Simulation summary

Calculations on spinel CdFe2O4 in Fd-3m with r2SCAN+rVV10 yield a calculated E_g of 1.46 eV. As measured, CdFe2O4 (Fd-3m) has a band gap of 2.3 eV. Calculations on CuP2 in P2_1/c with HSE06 hybrid DFT yield a calculated E_g of 1.10 eV. In the lab, it shows a band gap of 1.51 eV (optical absorption edge at room temperature). With HSE06 hybrid DFT, we obtain for Pb2MgF6 in Imm2 a calculated E_g of 6.17 eV. With r2SCAN meta-GGA, we obtain for W3Ir2B13 in P-6m2 a calculated E_g of 0.00 eV. With HSE06 hybrid DFT, we obtain for CaNb2N4 in P2/c a calculated E_g of 2.17 eV. With r2SCAN meta-GGA, we obtain for MnU2O2Te2 in P-4m2 a calculated E_g of 0.26 eV. Calculations on CaCo3(P2O7)2 in P21/c with r2SCAN+U yield a calculated E_g of 3.55 eV. Calculations on Mg2ZnWO6 in R3 with r2SCAN meta-GGA yield a calculated E_g of 3.40 eV. Calculations on SrPtSi3 in I4mm with r2SCAN+rVV10 yield a calculated E_g of 0.00 eV. Calculations on W4ReAlC6 in R-3m (NSP calculation) with r2SCAN meta-GGA yield a calculated E_g of 0.00 eV. Calculations on Fr2Zn3S4 in Ibam with HSE06 hybrid DFT yield a calculated E_g of 3.53 eV. With r2SCAN meta-GGA, we obtain for La2CoCrO6 in R-3 a calculated E_g of 1.06 eV. With r2SCAN meta-GGA, we obtain for Mn6Ni16As7 in Fm-3m a calculated E_g of 0.00 eV. Calculations on WC-type ZrS in P-6m2 with HSE06 hybrid DFT yield a calculated E_g of 0.00 eV. When ZrS (NaCl type, Fm-3m) is measured, the band gap is 0 eV (a metal, no gap). With HSE06 hybrid DFT, we obtain for NaScF4 in I4_1/a a calculated E_g of 8.67 eV. Calculations on KBaZn2Ge2 in P-3m1 with r2SCAN meta-GGA yield a calculated E_g of 0.00 eV.